Calculated properties

According to LDA, Al1 Ga1 N2 in P3m1 (P3m1 site ordering, fraction of unlike pairs = 50%) has a V/N of 11 Å³/atom. At the PBE level, Fe1 Mn1 Ni1 in I4mm (+1.5% strain applied along the [001] axis) (remark: not the ground state) shows a V/N of 11 Å³/atom. At the MACE-MPA-0 (machine-learned potential) level, KCrSe2 in R-3m (+0.5% biaxial strain in the (0001) plane) shows a V/N of 24 Å³/atom. According to PBEsol, Ce1 Mg1 in Pm3̄m (+1.6% strain applied along the [001] axis) has a V/N of 27 Å³/atom. When unstrained Ce1 Mg1 (Pm-3m) is measured, the volume is 29.61 Å³/atom (diffraction). At the PBE level, fluorite-type PtAl₂ in Fm3̄m (+2% (001) biaxial strain) shows a V/N of 18 Å³/atom. Experiment gives unstrained PtAl2 (Fm-3m) a volume of 17.20 Å³/atom (diffraction). According to PBEsol, Al2 Hg1 Te4 in I4̄ has a V/N of 32 Å³/atom. At the rigid-ion Morse (force field) level, Mg1 O2 Zn1 in R3̄m (+1% (0001) biaxial strain) shows a V/N of 9 Å³/atom. At the PBE level, Se2 Sn3 Te1 in P3̄m1 (-1.5% (0001) biaxial strain) shows a V/N of 29 Å³/atom. According to PET-OMAD-S (machine-learned potential), Ba2 Ca1 Hf3 O9 in Amm2 (-2.4% strain applied along the [100] axis) has a V/N of 14 Å³/atom. At the r2SCAN level, vacancy-ordered double perovskite Rb₂SnBr₆ shows a V/N of 35 Å³/atom. At the MACE-MPA-0 (machine-learned potential) level, Zr4PtSi3 in Pm shows a V/N of 18 Å³/atom. At the rigid-ion Morse (force field) level, SnGe3O8 in Immm (+2.4% uniaxial strain along [010]) shows a V/N of 10 Å³/atom. At the r2SCAN level, C5 Ge1 Si4 in Imm2 shows a V/N of 11 Å³/atom. At the rev-vdW-DF2 level, S2 Se4 Sn2 Zr1 in P3m1 shows a V/N of 25 Å³/atom. At the LDA level, calcite (CaCO₃) shows a V/N of 12 Å³/atom. In the lab, it shows a volume of 12.24 Å³/atom (diffraction). At the PBEsol level, Fe1 S8 V4 in F4̄3m shows a V/N of 16 Å³/atom. At the SevenNet-l3i5 (machine-learned potential) level, Cr1 N1 in I4/mmm shows a V/N of 9 Å³/atom. As measured, Cr1 N1 (Fm-3m) has a volume of 8.92 Å³/atom (diffraction). According to PBEsol, Mn1 Si2 Ti1 in P2₁ (-0.5% strain applied along the [001] axis) has a V/N of 13 Å³/atom. According to LDA, In1 N3 Sc1 Y1 in Cmmm has a V/N of 12 Å³/atom. At the PBE level, α-Si₃N₄ in P31c (+0.5% (0001) biaxial strain) shows a V/N of 11 Å³/atom. In the lab, unstrained Si3N4 (P31c) shows a volume of 10.49 Å³/atom (diffraction). At the PET-OMat-S (machine-learned potential) level, As2 Ga1 P1 Sb2 in Imm2 shows a V/N of 29 Å³/atom. According to PET-MAD-S 1.6 (machine-learned potential), 18R-ZnS in R3m (+1% strain applied along the [0001] axis) has a V/N of 20 Å³/atom. Measurements on unstrained ZnS (16-layer polytype, P63mc) find a volume of 19.78 Å³/atom (diffraction). According to PBE, Ge2 N4 Sn1 in Pm has a V/N of 14 Å³/atom. At the PBEsol level, Cr2 Mn1 O4 in F4̄3m (+2% (001) biaxial strain) shows a V/N of 11 Å³/atom. In experiments on unstrained Cr2 Mn1 O4 (Fd-3m), the volume is 10.72 Å³/atom (diffraction). According to PET-OMAD-S+D3(BJ) (machine-learned potential), Ga4TeSeS2 in P3m1 has a V/N of 23 Å³/atom. According to revTPSS, N4 Nb3 Ta1 in R3̄m (pressurized to 8 GPa) has a V/N of 10 Å³/atom. According to PBEsol, Co7 Ge6 Ti4 in Im3̄m (-1% strain applied along the [111] axis) has a V/N of 13 Å³/atom. At the PBEsol level, O3-NaCoO₂ shows a V/N of 9 Å³/atom. According to r2SCAN, zinc-blende AlAs in F-43m has a V/N of 23 Å³/atom. Experiment gives it a volume of 22.67 Å³/atom (diffraction). According to PET-OMat-S (machine-learned potential), O8 Ru1 V3 in Cmmm (remark: doubtful: it relaxed to a cell whose proportions differ from the given one's by over 8%) has a V/N of 10 Å³/atom. According to LAK, In4GaP3Sb2 in R3m has a V/N of 30 Å³/atom. According to PET-MAD-S 1.6 (machine-learned potential), Ag1 Hf1 Ti1 in I4mm (-1% (100) biaxial strain) has a V/N of 19 Å³/atom.